Calculated properties

Crystal	Space group	Case	observed	Method	Remark	Result
cryolite-type Na₃ScCl₆	-	(1 0 1̄) face	-	r²SCAN	-	surface energy 0.2 J/m²
Be2GeSiP4	I-4	-	-	AFQMC on cohesion (against r2SCAN)	-	correction by AFQMC to the cohesive energy 0.05 eV per atom
Zn₅TeS₄	I4̄m2	-	-	r²SCAN	-	formation energy -0.9 eV per atom
ammonium tetrafluoroaluminate (NH₄AlF₄)	P4₂/mbc	-	-	HSE06	-	computed band gap 9.4 eV
SmCrTeO6	P-31c	-	-	r2SCAN+U	4f moments left out	largest atomic moment 2.43 μB; magnetisation 0.00 T; lead of parallel spins over the best other order -5 meV per magnetic atom
delta-ATH	-	-	Al(OH)3 (P21/c): volume 7.64 Å³/atom (diffraction)	the RPA on the volume (on r2SCAN's orbitals)	-	volume by the RPA 6.85 Å³ per atom
Li3RhAl4	I4/mmm	-	-	r²SCAN	-	density 3.43 g/cm³; energy above competing phases 42 meV/atom; cohesive energy 3.49 eV/atom; states at Fermi level 0.24 per eV per atom
Ag₂Al₂SeS₃	C2	-	-	r2SCAN+rVV10	-	volume 22 Å³ per atom
La₂PtGe₃	P6/mmm	(202̄1) face	-	r²SCAN	-	surface energy 0.9 J/m²
CsSn2(AsO4)3	R-3c	-	-	r²SCAN	-	density 4.69 g/cm³; energy above competing phases -7 meV/atom; cohesive energy 4.37 eV/atom
Hf₂ZrO	Cc	-	-	r²SCAN	-	magnetic moment 0.0 μB per atom
zinc-blende beryllium monosulfide	F4̄3m	-	bulk modulus 105 GPa	AFQMC on the volume (with the RPA's size correction and r2SCAN+rVV10's curve)	-	volume by AFQMC 14.34 Å³ per atom; bulk modulus by AFQMC 102 GPa
P2-NaCoO2	P63/mmc	-	-	r2SCAN+rVV10	-	magnetic moment 0.0 μB per atom
HfNb2Mo	Immm	-	-	r²SCAN	-	magnetic moment 0.0 μB per atom
Mg6SiO8	Fm-3m	-	-	HSE06	-	computed least direct gap 6.86 eV
δ-strontium metasilicate	-	-	-	HSE06	-	computed least direct gap 6.19 eV; computed band gap with spin-orbit coupling 6.19 eV